{"formula": "ScGaO3", "sg": "P6_3/mmc", "xc": "DFT-HSE06", "calculated minimum vertical band gap [eV]": 4.803}
{"formula": "ScYO3", "sg": "R-3", "xc": "PBEsol0", "calculated minimum vertical band gap [eV]": 7.011}
{"formula": "Ti2Co", "sg": "I4/mmm", "case": "at a pressure of 4 GPa", "xc": "PET-OMat-S (machine-learned potential)", "volume per atom [Å^3/atom]": 13.9, "expt.": "Ti2Co (Fd-3m) at ambient pressure: volume = 12.70 Å³/atom (diffraction)"}
{"formula": "RbKS", "sg": "P4_2/mmc", "xc": "DFT-PBEsol", "frequency of the lowest Γ-point optical mode (negative values denote imaginary frequencies) [cm^-1]": 60.05, "average high-frequency dielectric constant": 3.225, "isotropic average of the lattice thermal conductivity tensor at 300 K [W m⁻¹ K⁻¹]": 1.520, "lattice thermal conductivity perpendicular to the c axis at 300 K [W m⁻¹ K⁻¹]": 1.602, "c-axis κ_lat at 300 K [W m⁻¹ K⁻¹]": 1.354, "average lattice thermal conductivity of the isotopically pure crystal at 300 K [W m⁻¹ K⁻¹]": 1.523}
{"formula": "RbO4Cl", "sg": "I-42m", "case": "constrained to the KO4Cl lattice", "xc": "DFT-HSE06", "calculated minimum vertical band gap [eV]": 8.105}
{"formula": "YPdP", "sg": "F-43m", "xc": "PET-MAD-S 1.6+D3(BJ) (machine-learned potential)", "volume per atom [Å^3/atom]": 20.2}
{"formula": "Mo2Rh", "sg": "I4/mmm", "xc": "LDA (VWN)", "density of states within about 0.2 eV of the Fermi energy [states/eV per atom]": 0.521, "avg. Fermi velocity vF [10⁵ m/s]": 5.952}
{"formula": "LiTiRhPb", "sg": "F-43m", "case": "at a pressure of 10 GPa", "xc": "rev-vdW-DF2", "volume per atom [Å^3/atom]": 15.0}
{"formula": "TaNbGe", "sg": "Fmmm", "case": "+2% [001] uniaxial strain", "xc": "SevenNet-0 (machine-learned potential)", "frequency of the lowest Γ-point optical mode (negative values denote imaginary frequencies) [cm^-1]": 60.62}
{"formula": "Ca2SnSiAs4", "sg": "I-4", "xc": "BEEF-vdW", "harmonic mean of the directional hole effective masses [m_0]": 0.329}
{"formula": "TiS", "sg": "P6_3/mmc", "case": "+4.5% [11-20]/[1-100] shear strain", "xc": "DFT-r2SCAN", "density of states within about 0.2 eV of the Fermi energy [states/eV per atom]": 0.551, "avg. Fermi velocity vF [10⁵ m/s]": 2.792, "strain energy per atom [meV/atom]": 4.468, "shear stress τ [GPa]": 2.620}
{"formula": "NbPd2Pt", "sg": "P4/mmm", "xc": "DFT-PBEsol", "volume per atom [Å^3/atom]": 15.2}
{"formula": "MoSi2-type AlAu2", "sg": "I4/mmm", "xc": "PET-OMAD-S (machine-learned potential)", "frequency of the lowest Γ-point optical mode (negative values denote imaginary frequencies) [cm^-1]": 88.59}
{"formula": "Ga4InAl2N7", "sg": "R3m", "xc": "DFT-PBEsol", "C33 [GPa]": 524.2, "C44 [GPa]": 130.1, "Poisson's ratio (Voigt–Reuss–Hill average)": 0.234, "longitudinal sound velocity vl (polycrystalline) [km/s]": 7.948, "transverse elastic wave velocity in the polycrystal [km/s]": 4.683, "Debye temperature from elastic constants [K]": 728.9}
{"formula": "BaTiPb2O6", "sg": "P4mm", "xc": "DFT-r2SCAN", "remark": "without LO-TO splitting", "highest phonon wavenumber at q = 0 (without LO–TO splitting) [cm^-1]": 791}
{"formula": "SrCaPt2Ga2", "sg": "P-3m1", "xc": "vdW-DF", "density of states within about 0.2 eV of the Fermi energy [states/eV per atom]": 0.565}